How well do first-principles methods describe heidornite (Na2Ca3B5O8(SO4)2(OH)2Cl)?

Density: expt.: 2.753 g/cm³ (heidornite, single crystal); 2.698 g/cm³ (heidornite, single crystal, calculated from X-ray cell) | calculated: DFT (r2SCAN) 2.75 g/cm³
Volume: expt.: 11.37 Å³/atom (diffraction) | calculated: DFT (r2SCAN) 11.17 Å³/atom